NdB₆ (neodymium hexaboride) (Pm-3m, cubic)
functional: vdW-DF-cx
cell volume per atom: 10.0 Å³ per atom
observed: volume 10.05 Å³/atom (diffraction)